Computed values

formula & symmetry & system & theory & remark & result & expt. \\
\hline
Fe4Co3Pt & P4/mmm & -2% biaxial strain in the (100) plane & DFT (PBE) & - & density of states within about 0.2 eV of the Fermi energy 0.960 states/eV per atom; spin polarisation in the vicinity of the Fermi level -69.79 %; largest atomic spin magnetic moment 2.818 Bohr magnetons; ΔE vs. the undeformed cell 2.811 meV atom⁻¹; half-trace of the in-plane stress tensor (compression negative) -1.583 GPa & - \\
Sc2AlIn3N6 & P2/m & - & r2SCAN meta-GGA & - & lattice parameter a 5.546 Å; lattice parameter b 3.199 Å; lattice parameter c 7.830 Å; density 6.521 g/cm3; ⟨d_NN⟩ 2.207 Å; angle β between the conventional lattice vectors a and c 90.18 ° & - \\
titanium orthosilicate & P-6m2 & - & DFT-LDA & - & density 1.931 g/cm3; ⟨d_NN⟩ 1.652 Å; lattice parameter a 5.552 Å; lattice parameter c 9.015 Å; ⟨d_NN⟩ (Ti site, 4-fold coordination) 1.784 Å & - \\
rocksalt lithium bromide & Fm-3m & +1.8% shear strain between [001] and [110] & DFT (PBE) & - & lowest optical-branch frequency at the BZ center (negative for an imaginary mode) 139.9 cm^-1; mean electronic dielectric constant ε_∞ 3.414; n_avg (long-wavelength limit, mean over directions) 1.848 & unstrained LiBr (Fm-3m): electronic permittivity = 3.2 (table mostly at 300 K), refractive index = 1.784 (at 589.3 nm) \\
ZnSnO2 & P4/nmm & - & PBE+D3(BJ) & - & lowest optical-branch frequency at the BZ center (negative for an imaginary mode) 15.22 cm^-1 & - \\
Bi3SbTe6 & - & 2D sheet, +3.2% biaxial strain in its plane & DFT-LDA & - & conduction band minimum below the vacuum level 5.18 eV & - \\
LiYPCl & R3m & +1.5% biaxial strain in the (0001) plane & PBE+D3(BJ) & - & average electron effective mass 0.82 m0 & - \\
tantalum nitride & P-62m & +0.75% biaxial strain in the (10-10) plane & DFT (PBEsol) & - & V/N 11.3 Å³/atom & unstrained TaN (P-62m): volume = 11.34 Å³/atom (diffraction) \\
ordered In0.2Al0.8P0.5Sb0.5 & Cm & +3% uniaxial strain along [010] & r2SCAN meta-GGA & - & average electron effective mass 0.43 m0 & - \\
NiAs-type aluminum arsenide & - & at 4 GPa & SCAN & doubtful & average Fermi velocity 6.975 10⁵ m/s & - \\
ordered Sn0.5Ge0.5 & Imm2 & - & DFT-LDA & - & density of states within about 0.2 eV of the Fermi energy 0.125 states/eV per atom & - \\
CoNiTe2 & P-3m1 & - & DFT (PBE) & - & lowest optical-branch frequency at the BZ center (negative for an imaginary mode) 89.87 cm^-1 & - \\